[r²SCAN] Y₃RhZn₂ (P4/mmm, no. 123): length of lattice vector a = 3.514 Å, lattice parameter c = 10.55 Å
[HSE06] RbAuSe (Cmcm, no. 63), Hg_Au, sublattice concentration 1/8: length of lattice vector a = 6.897 Å, lattice constant b = 8.491 Å, lattice parameter c = 7.189 Å, ⟨d⟩ from the doped site to its 2 NNs = 2.799 Å, per-atom volume change ΔV/V0 = 1.563 %
[PBEsol] Hf₂Mn₃Fe, (101̄0)-oriented slab, thickness ≈ 12 Å, indices referred to the ordered cell: length of lattice vector a = 4.801 Å, lattice constant b = 8.091 Å, average nearest-neighbor distance = 2.516 Å, thickness between the outermost atoms = 11.24 Å
[r²SCAN] Ca₅GaGe₂ (I4/mcm, no. 140), Sb_Ge, sublattice concentration 1/8: length of lattice vector a = 7.755 Å, lattice parameter c = 15.12 Å, d_avg (doped site to nearest atom) = 2.687 Å, per-atom volume change ΔV/V0 = 1.123 %
[PBEsol] IrCo₆ (P6̄m2, no. 187), Fe_Ir, 25% Fe doping: length of lattice vector a = 2.524 Å, lattice parameter c = 27.95 Å, ⟨d⟩ from the doped site to its 12 NNs = 2.512 Å, per-atom volume change ΔV/V0 = -1.203 %
[PBEsol] BaTiV₂O₈ (C2/m, no. 12): length of lattice vector a = 8.776 Å, lattice constant b = 5.565 Å, lattice parameter c = 7.487 Å, theoretical density = 3.775 g/cm³, average nearest-neighbor distance = 1.800 Å, conventional unit-cell parameter β = 92.86 degrees
[r²SCAN] chalcopyrite CuInSe₂ (I4̄2d, no. 122), W_Cu, 10% W doping: length of lattice vector a = 5.840 Å, lattice parameter c = 11.74 Å, ⟨d⟩ from the doped site to its 4 NNs = 2.421 Å, per-atom volume change ΔV/V0 = 1.912 %
[r²SCAN] Cd₂ZnSe₃ (P31m, no. 157): length of lattice vector a = 7.304 Å, lattice parameter c = 6.929 Å
[r²SCAN] Ga₄N₂PAs (Pm, no. 6), Mg_Ga (site 1 of 4), sublattice concentration 1/16: length of lattice vector a = 6.000 Å, lattice constant b = 3.516 Å, lattice parameter c = 6.102 Å, d_avg (doped site to nearest atom) = 1.984 Å, per-atom volume change ΔV/V0 = -0.270 %
[r²SCAN] Ba₂Au₆ZnGa (R3̄m, no. 166), Si_Ga, sublattice concentration 1/4: length of lattice vector a = 6.859 Å, lattice parameter c = 17.84 Å, ⟨d⟩ from the doped site to its 6 NNs = 2.462 Å, per-atom volume change ΔV/V0 = -0.644 %
[HSE06] CoB₂O₄ (C2/c, no. 15) (remark: not the ground state): length of lattice vector a = 9.366 Å, lattice constant b = 5.585 Å, lattice parameter c = 4.431 Å, conventional unit-cell parameter β = 107.4 degrees; vs experimental value: a = 9.346, b = 5.62, c = 4.433 Å (on the paper's own axes)
[r²SCAN] Hf3Fe2Cu (P4/mmm): length of lattice vector a = 3.115 Å, lattice parameter c = 9.720 Å
[PBEsol] Co₂Pd₅Ni₄ (P2/m, no. 10), Zn_Co, sublattice concentration 1/6: length of lattice vector a = 6.607 Å, lattice constant b = 2.604 Å, lattice parameter c = 8.154 Å, ⟨d⟩ from the doped site to its 11 NNs = 2.493 Å, per-atom volume change ΔV/V0 = 0.476 %
[r²SCAN] ilmenite NiTiO₃ (R3̄, no. 148), Y_Ti, sublattice concentration 1/8 (remark: not the ground state): length of lattice vector a = 5.084 Å, lattice parameter c = 13.63 Å, ⟨d⟩ from the doped site to its 6 NNs = 2.247 Å, per-atom volume change ΔV/V0 = 1.662 %
[PBEsol] PdCu5Zn6 (C2/m), Li substituting for Zn (next to 6 Cu, 2 Pd and 4 Zn), 1 in 18: length of lattice vector a = 3.790 Å, lattice constant b = 11.41 Å, lattice parameter c = 6.963 Å, ⟨d⟩ from the doped site to its 12 NNs = 2.619 Å, per-atom volume change ΔV/V0 = -0.298 %
[r²SCAN] CaAu₂Ge₂ (I4/mmm, no. 139): length of lattice vector a = 4.452 Å, lattice parameter c = 10.32 Å; vs experimental value: a = 4.43, c = 10.23 Å (ThCr2Si2 type, X-ray diffraction)